Calculated properties

[PET-OMat-S (machine-learned potential)] MgLaAu₂Zn₂ (space group P3̄m1): volume per atom = 20.9 Å^3/atom
[LDA] FeGa₂Si (space group P6₃/mmc), (0001) plane strained biaxially by -3.6%: calculated band gap = 0.00 eV
[PBEsol] Al₄P₂AsSb (space group I4̄) (remark: without LO-TO splitting): highest optical phonon frequency at Γ = 420 cm⁻¹
[r2SCAN] ThTlInF₆ (space group P6̄), (0001) plane strained biaxially by -1.5%: wavenumber of the lowest-lying optical phonon at the Brillouin zone centre (negative if imaginary) = 14.38 cm⁻¹, direction-averaged optical dielectric constant = 3.384, orientationally averaged refractive index in the long-wavelength limit = 1.839
[PBEsol] CaYZn (space group I4mm): Debye temperature from elastic constants = 264.0 K
[PBEsol+U] Sr₂TiGeO₆ (space group Fm3̄m): calculated band gap = 3.11 eV
[MACE-MPA-0 (machine-learned potential)] Zr₄ZnC₂Sb (space group P6̄m2): Voigt–Reuss–Hill shear modulus = 59.28 GPa, VRH Young's modulus = 152.5 GPa, elastic tensor component C11 = 217.8 GPa, elastic tensor component C12 = 95.08 GPa, elastic tensor component C13 = 74.31 GPa, elastic tensor component C33 = 164.6 GPa
[PET-OMAD-S (machine-learned potential)] AlTaO₄ (space group C2/m): κl,avg (300 K) = 15.40 W/m·K, average κL at room temperature (isotopically pure) = 15.40 W/m·K [experiment: thermal conductivity = 3.9 W/(m K) (polycrystal, 94.5% dense, 298 K, laser flash with DSC heat capacity)]